Formula & Space group & Theory & Remark & Formation energy [eV per atom] & measured \\
\hline
Na$_2$CdCl$_4$ & Cmmm & MACE-MPA-0 (machine-learned potential) & - & -1.63 & - \\
SrAlSn3 & I4mm & DFT (PBEsol) & - & -0.29 & - \\
SrPbHf$_2$S$_2$O$_4$ & Cm & DFT-LDA & doubtful: it includes the strain energy of another functional's geometry & -2.73 & - \\
Y$_3$Se$_2$SF$_3$ & R32 & DFT-LDA & - & -3.13 & - \\
Pt$_9$Al$_2$Sn & P$\bar{3}$m1 & hybrid DFT (HSE06) & - & -0.73 & - \\
Mg3YCu4 & P4/mmm & PET-OMAD-S (machine-learned potential) & - & -0.09 & - \\
ordered HgS$_{0.5}$Se$_{0.25}$Te$_{0.25}$ & C2/m & PET-OMat-S (machine-learned potential) & - & 0.02 & - \\
FeCoSi$_2$ & P4/mmm & MACE-MPA-0 (machine-learned potential) & - & -0.52 & - \\
Ta2ZrSi6 & C222 & DFT (r2SCAN) & - & -0.48 & - \\
Pt$_2$CdGa & P4/mmm & DFT (r2SCAN) & - & -0.54 & - \\
Ti$_2$Mo$_2$Ru & I4/mmm & rSCAN & doubtful: it includes the strain energy of another functional's geometry & -0.46 & - \\
CsLiMgO$_2$ & C2/m & BEEF-vdW & - & -1.99 & - \\
NaZnSH & R$\bar{3}$m & hybrid DFT (HSE06) & - & -0.71 & - \\
AlGaS$_2$Te & Cc & WC & - & -0.72 & - \\
ScGaN2 & R-3m & DFT (PBEsol) & - & -1.11 & - \\
ordered AlAs$_{0.4}$Sb$_{0.6}$ & R3m & r2SCAN+SOC & - & -0.37 & - \\
Ti$_3$Mo$_3$SnGe & R3 & LDA+SOC & doubtful: it includes the strain energy of another functional's geometry & -0.33 & - \\
ZrTiC2 & Pmmn & DFT (PBEsol) & - & -0.86 & - \\
YAg & P6$_3$/mmc & DFT (PBEsol) & - & -0.09 & YAg (Pm-3m): formation enthalpy -53.6 kJ/mol \\
SrAuGa$_2$Sn & Imm2 & DFT (r2SCAN) & - & -0.55 & - \\
Al$_3$AsSb$_2$ & I$\bar{4}$m2 & optB86b-vdW & - & -0.24 & - \\
CuAu-ordered GaAlAs2 & P-4m2 & RPA@r2SCAN & - & -0.55 & - \\
ordered TaAs$_{0.5}$P$_{0.5}$ & Pmc2$_1$ & r2SCAN+SOC & - & -0.72 & - \\
CaPtCu$_2$ & R3m & DFT (PBEsol) & - & -0.31 & - \\
YAlHfN$_2$ & C2/m & PET-OMAD-S (machine-learned potential) & doubtful: it includes the strain energy of another functional's geometry & -1.37 & - \\
ZrTaAlC & P-6m2 & hybrid DFT (HSE06) & doubtful: it includes the strain energy of another functional's geometry & -0.74 & - \\
BaBiSe$_3$ & C2/m & DFT-LDA & - & -1.03 & - \\
NiZnGaAl & F$\bar{4}$3m & optB88-vdW & - & -0.04 & - \\
VPt$_2$Ni$_2$ & C2/m & RPA@r2SCAN & - & -0.34 & - \\
InPd & P6$_3$/mmc & DFT (PBEsol) & - & -0.43 & InPd (Pm-3m): formation enthalpy -122.8 kJ/mol (powder, 320 K, liquid-tin solution calorimetry) \\
BaSr3Cl4F4 & I4mm & DFT (r2SCAN) & - & -3.45 & - \\
Pd$_3$Cu$_2$AuIn$_6$ & R$\bar{3}$ & MACE-MPA-0 (machine-learned potential) & - & -0.25 & - \\